Formula	Space group	System	Theory	Remark	Calculated VBM–CBM gap [eV]	experimental value
Bi$_3$Sb$_3$SeS$_2$Te$_6$	-	isolated sheet, in-plane strain: -1.6%, biaxial	DFT-LDA	-	0.91	-
La2BiAl3O9	Cmmm	-	PBE0@PBE	doubtful: the step to a band edge, which was taken from another method's bands, may not hold here	5.41	-
NbO2	C2/m	+2.25% biaxial strain in the (001) plane	DFT (PBE)	-	0.00	unstrained NbO2 (I41/a): band gap 0.88 eV
TiMoS$_4$	P$\bar{6}$m2, No. 187	-	vdW-DF2	-	0.00	-
galena (lead sulfide)	Fm$\bar{3}$m, No. 225	-0.75% strain applied along the [001] axis	DFT (PBEsol)	-	0.18	unstrained PbS (Fm-3m): band gap 0.41 eV (powder, diffuse reflectance)
InGaSTe	Pmn21	-	HSE06@PBE	doubtful	1.15	-
TiSiO4	F-43m	at 1.5 GPa	GW (G0W0 from LDA)	-	7.30	-
HgSiSb$_2$	R3m, No. 160	-	r2SCAN meta-GGA	-	0.00	-